First-principles data

Au₃Tm in Pmmn; vdW-DF-cx; lattice constant a 4.938 Å; lattice constant b 5.986 Å; lattice constant c 5.072 Å; vs measured: a = 5.068, b = 6.03, c = 4.93 Å (diffraction, on the paper's own axes)